Computed values

CrIrO₅ in C2
functional: r2SCAN
density: 7.58 g/cm³
energy above competing phases: 112 meV/atom
cohesive energy: 4.80 eV/atom
states at Fermi level: 0.39 per eV per atom

Fe₉Sn in C2/m
functional: r2SCAN
density: 8.22 g/cm³
energy above competing phases: 25 meV/atom
cohesive energy: 4.50 eV/atom
states at Fermi level: 0.56 per eV per atom

(100) Mn₅O₁₂Si surface in Cmmm
functional: r2SCAN
work function: 6.49 eV

NiTe₅Ti₂ in P3̄m1
functional: r²SCAN+rVV10
remark: the magnetic order is undecided
largest atomic moment: 0.30 μB
magnetisation: 0.00 T
size of the spin polarisation at Fermi level: 0.00 %
lead of parallel spins over the best other order: -1 meV per magnetic atom

NbNi₂O₆Sc in R3
functional: r²SCAN+U
volume: 10.9 Å³/atom

Cu₆MgO₈ in Fm3̄m
functional: r2SCAN
remark: the magnetic order is undecided
net magnetic moment: 0.13 μB/atom

Ge₃Zr in Cmcm
functional: r2SCAN
net magnetic moment: 0.00 μB/atom

HfNiS₃ in C2/m
functional: r²SCAN+rVV10
volume: 20.1 Å³/atom

(0001) Ir₃U₂Zn surface in P6₃/mmc
functional: r2SCAN
surface energy: 1.82 J/m2

Ba₂NiRuTe₆ in P1̄
functional: r2SCAN
density: 6.19 g/cm³
energy above competing phases: 133 meV/atom
cohesive energy: 3.77 eV/atom
states at Fermi level: 0.23 per eV per atom

LiTlCd2FeS4 in P3m1
functional: r2SCAN
net magnetic moment: 0.00 μB/atom

Mn₂Ni₃Si₃ in Pnma, non-spin-polarized
functional: r2SCAN
volume: 11.0 Å³/atom

Al₆O₁₆SiZn₅ in P2/m
functional: HSE06
calculated band gap: 4.99 eV

AlH₂Mn₈Ti₇ in P4/mmm
functional: r2SCAN
remark: the magnetic order is undecided
largest atomic moment: 2.82 μB
magnetisation: 0.56 T
size of the spin polarisation at Fermi level: 46 %

FRb in Cmcm
functional: r2SCAN
volume: 19.9 Å³/atom
experimental value: FRb (Fm-3m): volume 22.43 Å³/atom (diffraction)

Ba3SiO in Pnma, (100) surface
functional: r2SCAN
ionization energy: 1.67 eV

ScVAsSe2 in C2/m
functional: r²SCAN+rVV10
largest atomic moment: 1.95 μB
magnetisation: 0.00 T
size of the spin polarisation at Fermi level: 0.00 %
lead of parallel spins over the best other order: -20 meV per magnetic atom

AlBFePd₆ in P4/n
functional: r2SCAN
formation energy: -0.38 eV/atom

AlB₂MoO₆ in R32
functional: r²SCAN+U
net magnetic moment: 0.00 μB/atom

Ag2ZnSnS3 in I-42m
functional: r²SCAN+rVV10
net magnetic moment: 0.00 μB/atom

I₈Li₆Mg in Fm3̄m
functional: diffusion Monte Carlo on cohesion (with LDA's fixed nodes)
cohesive energy by diffusion Monte Carlo: 2.86 eV per atom

LaNbO₆Pt in Pna2₁
functional: r2SCAN
volume: 12.9 Å³/atom

CuLu₃O₅ in P2₁/m
functional: r2SCAN
formation energy: -3.20 eV/atom

marokite-type Mn₃O₄
functional: r²SCAN+U
largest atomic moment: 4.21 μB
magnetisation: 0.00 T
lead of parallel spins over the best other order: -30 meV per magnetic atom
experimental value: Mn3O4 (I41/amd): ordered moment 4.65 μB (for Mn, the largest, on the Mn²⁺ site, at 4.2 K, by neutron diffraction); Mn3O4 (body-centred tetragonal, I41/amd): saturation magnetisation 0.274 T (0 K)

(201̄) NaS₈V₄ surface in Cm
functional: r2SCAN
surface energy: 0.23 J/m2

BaMnSbSe₄ in P2₁/c
functional: r2SCAN
formation energy: -1.01 eV/atom

NbO₄Os in I4₁/a
functional: r2SCAN
volume: 11.2 Å³/atom

InO₄V in Pmc2₁, non-spin-polarized
functional: r2SCAN
density: 5.32 g/cm³
cohesive energy: 5.09 eV/atom
experimental value: InO4V (phase not stated): density 4.61 g/cm³ (crystalline phase)

LiMgN₆Ti₃V in C2
functional: r2SCAN
formation energy: -1.53 eV/atom

O₆SbSn₂ in P1̄
functional: r²SCAN+rVV10
formation energy: -1.81 eV/atom

Cu₂HfNb in C2
functional: r2SCAN
density: 10.65 g/cm³
energy above competing phases: 55 meV/atom
cohesive energy: 5.23 eV/atom
states at Fermi level: 0.75 per eV per atom

MoO₆PdRu in P1̄
functional: r2SCAN
volume: 11.3 Å³/atom